Calculated properties

DD-r2SCANH predicts that Au₃NbSe₂Te₂ [Cmm2, No. 35] (on the lattice of Ag3NbSe2Te2) has a calculated minimum direct energy gap of 2.043 eV.
optB86b-vdW gives Mg₂Zn₃SSe₄ [R3m, No. 160] a calculated minimum direct energy gap of 1.615 eV.
r2SCAN meta-GGA gives Cu₄TiTe₄ [I-42m, No. 121] (at 4 GPa) a calculated minimum direct energy gap of 1.327 eV.
HSE06 hybrid DFT gives K₄SiGeSb₄ [I222, No. 23] (on the lattice of K4SiGeAs4) a calculated minimum direct energy gap of 0.753 eV.
HSE06+D3(BJ) predicts that N₂S₃O [Cc, No. 9] (at 8 GPa) has a calculated minimum direct energy gap of 2.943 eV.
DFT (PBEsol) gives MgZn₃Se₃Te [P3m1, No. 156] (-1% biaxial strain in the (11-20) plane) a calculated minimum direct energy gap of 0.523 eV.
rSCAN predicts that Hf₃N₄ (hafnium(IV) nitride) [C2/m, No. 12] has a calculated minimum direct energy gap of 1.352 eV. Measurements on Hf3N4 (cubic (c-Hf3N4), I-43d) find a band gap of 1.8 eV.
HSE06 hybrid DFT gives MgTl₂Se₄ [P-42m, No. 111] (on the lattice of MgIn2Se4) a calculated minimum direct energy gap of 1.093 eV.
DD-r2SCANH gives ZrS₂ (zirconium disulfide) [P6₃mc, No. 186] (+2.4% uniaxial strain along [0001]) a calculated minimum direct energy gap of 2.663 eV.
DFT (PBEsol) gives NaS [P-1] a calculated minimum direct energy gap of 1.782 eV.
DFT-LDA gives cubic spinel zinc gallate (-1.5% uniaxial strain along [110]) a calculated minimum direct energy gap of 2.668 eV.
DFT-LDA gives Ga₃AlAs₂Sb₂ [Pmm2, No. 25] (remark: doubtful: the gap is so narrow that the bands may be crossed or inverted) a calculated minimum direct energy gap of 0.147 eV.
M05-2X gives BaB₂HfO₆ [R-3, No. 148] a calculated minimum direct energy gap of 9.852 eV.
HSE06 hybrid DFT predicts that Cs₃NaMoWO₈ [P3m1, No. 156] has a calculated minimum direct energy gap of 6.245 eV.
TASK gives AgAuCl₄ (silver tetrachloroaurate) [C2/c, No. 15] (+1% biaxial strain in the (001) plane) a calculated minimum direct energy gap of 0.845 eV.
GW (G₀W₀@PBE) gives half-Heusler TiPdGe a calculated minimum direct energy gap of 1.867 eV.
HSE06 hybrid DFT gives GaAl₃PSb₃ [Pm, No. 6] (on the lattice of GaAl3PAs3) a calculated minimum direct energy gap of 0.912 eV.
M05-2X predicts that cubic boron arsenide (+3.6% shear strain between [110] and [001]) has a calculated minimum direct energy gap of 5.794 eV. When unstrained BAs (F-43m) is measured, the smallest direct gap is 4.12 eV (298 K, ellipsometry).
SCAN0 predicts that Hg₃Zn₅S₅Se₃ [P3m1, No. 156] has a calculated minimum direct energy gap of 1.505 eV.
WC predicts that BaO (barium oxide) [P6₃/mmc, No. 194] has a calculated minimum direct energy gap of 2.296 eV. In the lab, BaO (NaCl type, Fm-3m) shows a smallest direct gap of 3.98 eV (single crystal, 2 K, direct gap at X point).
mTASK predicts that Cs₅F₄Cl [C2/m, No. 12] has a calculated minimum direct energy gap of 8.828 eV.
DD-r2SCANH+SOC predicts that SrSeF6 [C2/m] has a calculated minimum direct energy gap of 8.537 eV.
HISS gives Ba₂ZrSnO₆ [Fm-3m, No. 225] a calculated minimum direct energy gap of 6.923 eV. As measured, BaZr0.5Sn0.5O3 (alloy, Pm-3m) has a band gap of 4.2 eV (UV-vis diffuse reflectance at room temperature).
r2SCAN meta-GGA gives wurtzite zinc sulphide [P6₃mc, No. 186] (-2.4% uniaxial strain along [11-20]) a calculated minimum direct energy gap of 2.713 eV. As measured, unstrained ZnS (2H, P63mc) has a band gap of 3.91 eV (2 K, gap at Gamma).
HSE06 hybrid DFT gives Mg₂Cd₃Se₃Te₂ [R3m, No. 160] (-2.4% uniaxial strain along [0001]) a calculated minimum direct energy gap of 1.321 eV, a total energy per atom referenced to zero strain of 3.124 meV atom⁻¹ and a tension-positive uniaxial stress of -1.342 GPa.
HSE06 hybrid DFT predicts that In₂SeI₄ [I4/mmm, No. 139] has a calculated minimum direct energy gap of 1.896 eV.
WC predicts that tetragonal zircon BVO [I4₁/amd, No. 141] has a calculated minimum direct energy gap of 2.639 eV.
HSE06 hybrid DFT predicts that BeCd₃S₂Se₂ [R3m, No. 160] has a calculated minimum direct energy gap of 1.835 eV.
DD-r2SCANH predicts that Mg2ZnO3 [Cc] (+1.2% biaxial strain in the (001) plane) has a calculated minimum direct energy gap of 5.659 eV.
DFT-LDA predicts that SnSi₅C₆ [P3m1, No. 156] (-1.6% biaxial strain in the (0001) plane) has a calculated minimum direct energy gap of 2.286 eV.
DFT-LDA gives cristobalite-like boron phosphate (at 8 GPa) a calculated minimum direct energy gap of 8.646 eV.
HSEsol gives MgZrIrAl [F-43m, No. 216] a calculated minimum direct energy gap of 1.978 eV.